Formula & Symmetry & System & Method & Remark & Result & observed \\
\hline
Al3AsSb2 & P3m1 & at 0.5 GPa & DFT-r2SCAN & without LO-TO splitting & top zone-centre optical mode 364 1/cm & - \\
tetragonal Ag$_{3}$BaSc$_{2}$ & P4/mmm & - & DFT-r2SCAN & - & electronic DOS in a window of about ±0.2 eV centered on the Fermi energy 0.718 states/eV per atom; ħω_p (directional average) 4.064 eV; Drude plasma frequency for light polarized in the basal plane 4.563 eV; c-axis Drude plasma frequency 2.811 eV; bulk resistivity × MFP, directional mean 14.96 10⁻¹⁶ Ω m²; in-plane ρ$_{0}$ × λ (⊥ c) 12.25 10⁻¹⁶ Ω m² & - \\
CaZrSi2O7 & C2 & - & DFT-PBEsol & - & V/N 12.4 A^3/atom & volume = 12.38 Å³/atom (diffraction) \\
SbTe & I4/mmm & - & DFT-r2SCAN & - & softest optical mode frequency at q = 0 (negative if unstable) 62.47 1/cm & - \\
rhombohedral HSe$_{2}$Ta & R3m & - & r2SCAN+D3(BJ) & - & V/N 16.9 A^3/atom & - \\
cubic Au$_{2}$Si & Fm$\bar{3}$m & - & DFT-r2SCAN & - & lattice parameter a 5.985 Å; crystallographic density D$_{x}$ 13.08 g/cm³; mean nearest-neighbor separation 2.591 Å; minimum distance from Au to any other atom 2.591 Å & - \\
tetragonal Ir$_{2}$LiZr & P4/mmm & in the unit cell of ZrIr$_{2}$Zn & DFT-r2SCAN & - & phonon resistivity ρ$_{ph}$ perpendicular to c at T = 300 K 18.77 μΩ cm; 300 K lattice-scattering resistivity along c 41.17 μΩ cm; electron-phonon coupling constant λ 0.632; electronic mean free path ℓ at 300 K 6.391 nm & - \\
In3AlSb2As2 & C2 & at 0.5 GPa & DFT-HSE06 & - & calculated bandgap 0.82 eV & - \\
La2Ir2Zn & Immm & - & DFT-PBEsol & - & bulk modulus 114 GPa & - \\
CdZn5S4Te2 & Cm & - & DFT-PBEsol & - & elastic-constant Debye temperature T$_{D}$ 268.8 K & - \\
tetragonal niobium arsenide & I4$_{1}$md & -2% equibiaxial strain in (110) & DFT-r2SCAN & - & lattice parameter a 3.437 Å; c lattice constant 11.55 Å; crystallographic density D$_{x}$ 8.173 g/cm³; mean nearest-neighbor separation 2.574 Å; shortest As–neighbor distance in the first coordination shell 2.574 Å; longest As bond length in the first coordination shell 2.639 Å & unstrained NbAs (tetragonal NbAs-type, I41md): a = 3.452, c = 11.673 Å (300 K, powder XRD); unstrained NbAs (tetragonal, I41md): density = 7.93 g/cm³ \\
trigonal Pb$_{6}$SiSn & P3m1 & - & DFT-HSE06 & - & formation energy 0.32 eV per atom & - \\
2H-ScCuO2 & P63/mmc & at 2.5 GPa & mBEEF & - & calculated E$_{g}$ (direct) 2.705 eV & ScCuO2 (3-layer polytype, R-3m) at ambient pressure: optical gap = 3.88 eV (powder, UV-vis absorption spectra) \\
TaNb6Zn & Pm-3 & - & DFT-r2SCAN & - & V/N 17.8 A^3/atom & - \\
chalcopyrite copper indium sulfide & - & - & DFT-r2SCAN & - & V/N 21.2 A^3/atom & volume = 21.20 Å³/atom (diffraction) \\
rhombohedral Al$_{2}$As$_{3}$PSb$_{2}$ & R3m & - & BEEF-vdW & - & formation energy -0.05 eV per atom & - \\
HfZr2TiN4 & P-6m2 & - & DFT-PBEsol & - & formation energy -1.82 eV per atom & - \\
monoclinic AlAsBi$_{3}$Ga$_{3}$ & Pm & - & DFT-HSE06 & - & bulk modulus 48 GPa & - \\
3R-niobium disulfide & R3m & - & r2SCAN+D3(BJ) & without LO-TO splitting & top zone-centre optical mode 392 1/cm & highest zone-centre phonon = 450 cm⁻¹ (3-layer polytype, Raman spectroscopy) \\
tetragonal CuIn$_{4}$Ni & P4/mmm & - & LAK & - & V/N 21.6 A^3/atom & - \\
PtZn2Al & P4/mmm & - & HISS & - & electronic DOS in a window of about ±0.4 eV centered on the Fermi energy 0.207 states/eV per atom & - \\
tetragonal Co$_{3}$Ga$_{2}$MnW$_{2}$ & I4mm & - & DFT-PBEsol & - & magnetization M 0.13 μ_B/atom & - \\
orthorhombic Al$_{4}$AuCa$_{2}$Pt$_{5}$ & Cmmm & +1.5% [001] uniaxial strain, lateral dimensions fixed & HSE12 & doubtful & electronic DOS in a window of about ±0.4 eV centered on the Fermi energy 0.241 states/eV per atom; strain energy 3.581 meV per atom & - \\
orthorhombic strontium zinc oxide & Cmcm & - & DFT-HSE06 & - & calculated E$_{g}$ (direct) 3.772 eV & SrZnO2 (Pnma): band gap = 3.95 eV (nanostructure, optical absorption edge) \\